Calculations on neutral Ge on the P site in Au1 Ge1 P2 [I-42d, tetragonal] (32-atom cell, μ$_{i}$ = μ$_{i}$(pure element)) with rev-vdW-DF2 (remark: doubtful: it includes the strain energy of another functional's geometry) yield a ΔE$_{f}$ of 0.1 eV.

With LDA, we obtain for a neutral Zn-site vacancy in Sc1 Sn1 Zn1 [Pnma, orthorhombic] (24-atom cell, μ$_{i}$ = μ$_{i}$(pure element)) (remark: doubtful: it includes the strain energy of another functional's geometry) a ΔE$_{f}$ of 0.5 eV.

Calculations on a (001) slab of Ir2 Si1 Zr1 (ca. 10 Å thick, in the ordered crystal's own setting, outermost Ir sites occupied by Co) with HSE06 yield a net magnetization of 0.2 μB/atom.

Calculations on an In-for-Ti substitution in CdI2-type TiTe$_{2}$ (on 1 of 9 sublattice sites) with vdW-DF-cx yield a D(E) averaged from about 0.4 eV below to about 0.4 eV above E$_{F}$ of 0.520 states/eV per atom.

With HSE06, we obtain for CaMgIn [P31m] a D(E) averaged from about 0.4 eV below to about 0.4 eV above E$_{F}$ of 0.474 states/eV per atom.

Calculations on a Sb-for-Se substitution in Ir2 Se4 Zn1 [I4$_{1}$/amd, tetragonal] (on 1 of 16 sublattice sites) with OFR2 yield a substitutional energy of 1.1 eV.

With optB88-vdW, we obtain for a neutral O-site vacancy (next to 1 Mg, 2 Sn and 1 Zn) in ordered Mg$_{0.5}$Zn$_{1.5}$SnO$_{4}$ [C2/m, monoclinic] (28-atom cell, μ$_{i}$ = μ$_{i}$(pure element)) (remark: doubtful: it includes the strain energy of another functional's geometry) a ΔE$_{f}$ of 4.6 eV.

With vdW-DF2, we obtain for the (110) half-Heusler MgPdSb surface [F-43m, cubic] (film thickness 6.6 Å) a D(E) averaged from about 0.2 eV below to about 0.2 eV above E$_{F}$ of 0.611 states/eV per atom.

Calculations on the (110) Mo1 Nb2 Ti1 surface [Fm-3m, cubic] (film thickness 11.3 Å) with r²SCAN yield a nearest-neighbor distance averaged over all atoms of 2.719 angstrom, a film thickness (nucleus to nucleus) of 9.189 angstrom and a minimum distance between any two atoms of 2.620 angstrom.

With r²SCAN, we obtain for an As-for-P substitution in filled skutterudite ThRu$_{4}$P$_{12}$ (on 1 of 24 sublattice sites) a calculated HOMO-LUMO energy gap ΔE$_{HL}$ of 0.187 eV.

With GGA-PBEsol, we obtain for the (110) Cs2 F6 Ga1 Rb1 surface [Fm-3m, cubic] (film thickness 9.7 Å) a specific surface energy of 0.3 J/m^2.

Calculations on the (001) surface of K2MoO2S2 [C2/c] (12.3 Å film) with GGA-PBEsol yield a CBM depth below vacuum of 3.6 eV.

With r2SCAN+rVV10, we obtain for a B-for-Al substitution (site 2 of 3) in ordered In$_{0.5}$Al$_{0.5}$N [Cm, monoclinic] (on 1 of 8 sublattice sites) (remark: doubtful: the cell isn't fully relaxed) a calculated maximum gap around the Fermi energy of 1.504 eV and a calculated HOMO-LUMO energy gap ΔE$_{HL}$ of 1.504 eV. Experimentally, In0.5Al0.5N (alloy, wurtzite, P63mc) has an optical gap of 2.56 eV (film, sputtered on sapphire, degenerate n-type 10^20-10^21 cm-3, Burstein-Moss shifted).

With HSE06, we obtain for the (110) Pd1 Pt2 surface [I4/mmm, tetragonal] (film thickness 9.8 Å) a work function Φ of 5.5 eV.

With optPBE-vdW, we obtain for Ag3 Hf2 Pd1 [P4mm, tetragonal] a D(E) averaged from about 0.4 eV below to about 0.4 eV above E$_{F}$ of 0.449 states/eV per atom.

With GGA-PBEsol, we obtain for UN2 [Fm-3m] a cell volume per atom of 12 A^3/atom. In experiments on UN2 (Fm-3m), the volume is 12.40 Å³/atom (diffraction).

With HSEsol, we obtain for the (010) Al2 Ge2 O7 surface [P2$_{1}$/c, monoclinic] (film thickness 14.4 Å) an ionization energy of 9.1 eV.

Calculations on the (110) Hf3 Rh2 Ta1 surface [P4/mmm, tetragonal] (film thickness 6.9 Å) with r2SCAN+SOC yield a work function Φ of 4.2 eV.

Calculations on Ir1 Sn1 Sr1 Zn1 [R3m, rhombohedral] with GGA-PBEsol yield a cell volume per atom of 24 A^3/atom.

With LDA, we obtain for Ge4 Ir1 Ni4 Pd1 Si2 [I4mm, tetragonal] a calculated bandgap energy of 0.0 eV.

With HSE06, we obtain for a neutral Ge-site vacancy in Al6 Co1 Ge2 [P31m, trigonal] (27-atom host supercell) a D(E) averaged from about 0.4 eV below to about 0.4 eV above E$_{F}$ of 0.257 states/eV per atom.

Calculations on a Sn-for-In substitution (site 6 of 7) in ordered In$_{0.875}$Ga$_{0.125}$As$_{0.75}$Sb$_{0.25}$ [Pm, monoclinic] (on 1 of 14 sublattice sites) with r²SCAN (remark: doubtful) yield a substitutional energy of 1.0 eV.

With SevenNet-0 (machine-learned potential), we obtain for Al3 Ge2 Mn3 Si1 [Fmm2, orthorhombic] a VRH shear modulus G of 46.52 GPa, a VRH-averaged elastic modulus E of 126.3 GPa, a maximum phonon frequency at Γ (simulation cell) of 370.9 1/cm, a mixing energy relative to MnAlSi and MnAlGe in the I4mm structure of 8.353 meV/atom, a ν$_{H}$ of 0.357 and a v$_{L}$ (polycrystal) of 5.947 km/s.

Calculations on the (10-10) Al3 Au1 La3 Si2 surface [P-62m, hexagonal] (film thickness 18.7 Å) with GGA-PBEsol yield a specific surface energy of 1.1 J/m^2.

Calculations on La3AuO6 [P2/m] with r²SCAN yield a cell volume per atom of 16 A^3/atom.

With HSE06, we obtain for O2 S1 Yb2 [P-3m1, trigonal] an onset energy of strong light absorption (abs. coeff. 10/μm) of 5.785 eV, a reflectance (589 nm) of 13.39 %, a real part of the complex refractive index at 589 nm of 2.154, an Im(ñ) at 589 nm of 0.000, a real part of the complex refractive index at 193 nm of 2.816 and an Im(ñ) at 193 nm of 0.728.

Calculations on the (110) surface of Sc5MnCu4 [P4/mmm] (4.5 Å film) with HISS yield a work function Φ of 3.5 eV.

Calculations on a neutral B interstitial in Ba2 Na1 O9 Ta3 [P-3m1, trigonal] (30-atom host supercell) with HSE06 yield a D(E) averaged from about 0.4 eV below to about 0.4 eV above E$_{F}$ of 0.152 states/eV per atom.

Calculations on a neutral native O interstitial in C3 O1 Sc8 Se3 [R-3m, rhombohedral] (30-atom cell, μ$_{i}$ = μ$_{i}$(pure element)) with LDA (remark: doubtful: it includes the strain energy of another functional's geometry) yield a ΔE$_{f}$ of -6.0 eV.

Calculations on Bi substituting for Sn (next to 4 Ge) in Si3Ge2Sn [Cm] (1 in 6) with rVV10 (remark: doubtful: it includes the strain energy of another functional's geometry) yield a substitutional energy of 0.8 eV.

With v2-sregTM, we obtain for neutral W on the Cr site in Cr1 N4 V2 W1 [P-6m2, hexagonal] (32-atom host supercell) a D(E) averaged from about 0.4 eV below to about 0.4 eV above E$_{F}$ of 0.499 states/eV per atom.

Calculations on a Cu-for-Fe substitution (site 1 of 2) in Fe3 O4 [Amm2, orthorhombic] (on 1 of 18 sublattice sites) with GGA-PBEsol (remark: doubtful: the cell isn't fully relaxed) yield a substitutional energy of 1.2 eV.